PBE gives RuNiSnSi [Pmn21] (+1.6% biaxial strain in the (100) plane) a maximum distance from Ru to its first-shell neighbors of 2.413 Å and an ε⊥ (normal to the (100) plane) of -2.057 %.
PBE0 predicts that copper tungsten sulfide [#111] ((001) biaxial strain, ε = -3%) has a theoretical min. direct gap of 3.263 eV.
PBEsol gives Li₇VO₆ [#146] (remark: doubtful) an electron effective mass m* of 2.07 mₑ.
LDA gives Ge5SSe2Te2 [Cm] (-4.5% biaxial strain in the (001) plane, other dimensions held) a strain-induced change in total energy of 36.89 meV atom⁻¹ and an average of the two in-plane principal stresses (tension taken as positive) of -6.392 GPa.
PET-OMat-S (machine-learned potential) predicts that Pb₂CGe [#156] has a bulk modulus B of 45 GPa.
PBEsol predicts that ordered Ga₀.₅Al₀.₅P [#115] has a bulk modulus B of 86 GPa.
PBEsol gives PbSi [#186] (remark: doubtful) a D(E) averaged from about 0.2 eV below to about 0.2 eV above EF of 0.088 states/eV per atom.
PBEsol gives Zn₂HfSnO₆ [#146] a bulk modulus B of 185 GPa.
PBE gives SrAg₂ZrTe₄ [#35] a lowest optical phonon frequency at Γ (imaginary shown as negative) of 39.90 1/cm.
AM05+U gives Li₃Fe₃PdO₈ [#166] a largest on-site spin moment of 4.273 μB.
r2SCAN gives indium fluoride [#167] an atomic volume of 14.6 Å3/atom. In experiments on it, the volume is 15.19 Å³/atom (diffraction).
PBE+D3(BJ) predicts that W₃ReS₂Se₆ [#6] ((001) biaxial strain, ε = +1.5%) has a D(E) averaged from about 0.4 eV below to about 0.4 eV above EF of 0.220 states/eV per atom, a strain-induced change in total energy of 5.163 meV atom⁻¹ and an average of the two in-plane principal stresses (tension taken as positive) of 3.041 GPa.
PET-OMAD-S (machine-learned potential) gives Cd3B2Ge3C2 [P-6m2] an atomic volume of 15.3 Å3/atom.
PET-OMAD-S (machine-learned potential) predicts that BaAl2Si2 [Pnma] (-1.5% biaxial strain in the (001) plane) has a strain-induced change in total energy of 3.444 meV atom⁻¹ and an average of the two in-plane principal stresses (tension taken as positive) of -1.639 GPa.
r2SCAN predicts that HfSnO₄ [#51] ((100) biaxial strain, ε = -3%) has a theoretical min. direct gap of 3.920 eV.
PBE gives Ni₄SiHf₃ [#6] (remark: doubtful: it includes the strain energy of another functional's geometry) a ΔEf of -0.49 eV per atom.
BLYP gives Mo₄CP₂ [#189] (in the V₄CP₂ lattice) a D(E) averaged from about 0.4 eV below to about 0.4 eV above EF of 0.593 states/eV per atom.
PBE gives Mn₂Ni₂N [#65] (P = 6 GPa) a maximum distance from Ni to its first-shell neighbors of 1.914 Å and a ΔV/V of -3.080 %.
RPBE predicts that titanium dioxide [#154] (uniaxial strain ε = -1.6% along [1-100]) has a theoretical min. direct gap of 3.570 eV. In the lab, unstrained TiO2 (anatase, I41/amd) shows a smallest direct gap of 3.98 eV (experiment quoted from earlier work).
r2SCAN predicts that Ru [Fm-3m] has a D(E) averaged from about 0.2 eV below to about 0.2 eV above EF of 1.039 states/eV per atom, a mean Fermi velocity ⟨vF⟩ of 7.090 10⁵ m/s, a GH of 193.4 GPa, an aggregate Young's modulus Y (VRH) of 485.9 GPa, an elastic stiffness c11 of 501.4 GPa and an elastic stiffness c12 of 247.4 GPa. In experiments on Ru (P63/mmc), the Young's modulus is 430 GPa. In experiments on Ru (hcp, P63/mmc), the shear modulus is 173 GPa.
MACE-MPA-0 (machine-learned potential) predicts that an isolated sheet of ordered Hf₀.₅Zr₀.₅SnSe₄ (-2.4% in-plane uniaxial strain perpendicular to the shortest lattice vector) (remark: without LO-TO splitting) has a top zone-centre optical mode of 209 1/cm.
PET-OMAD-S (machine-learned potential) predicts that In₄NPAs₂ [#8] ((001) biaxial strain, ε = +2.4%) has an atomic volume of 24.5 Å3/atom.
HSEsol gives NaMgP [#186] a theoretical min. direct gap of 1.463 eV.
rev-vdW-DF2 gives ScBN₂ [#35] a D(E) averaged from about 0.2 eV below to about 0.2 eV above EF of 0.239 states/eV per atom and a mean Fermi velocity ⟨vF⟩ of 3.224 10⁵ m/s.